- zinc-blende boron monophosphide (No. 216): r²SCAN cell parameter a 4.536 Å; vs expt.: a = 4.538 Å (zincblende, 298 K)
- monoclinic Bi2CdS4 (No. 12): r2SCAN+D4 cell parameter a 13.056 Å, b-axis lattice constant 3.978 Å, unit cell dimension c 14.739 Å, angle β between lattice vectors a and c 116.18 °; vs expt.: a = 13.12, b = 3.986, c = 14.623 Å (single crystal, 296.2 K, single-crystal X-ray diffraction, on the paper's own axes)
- MoB-type tungsten monoboride: HSE06+D3 cell parameter a 3.089 Å, unit cell dimension c 16.713 Å; vs expt.: a = 3.115, c = 16.92 Å (α-MoB type, tetragonal)
- demicheleite-(Br) (BiSBr) (Pnma): PBE (remark: it relaxed far from the starting structure) cell parameter a 8.181 Å, b-axis lattice constant 4.067 Å, unit cell dimension c 11.574 Å; vs expt.: a = 8.155, b = 4.064, c = 9.86 Å (powder X-ray diffraction, on the paper's own axes)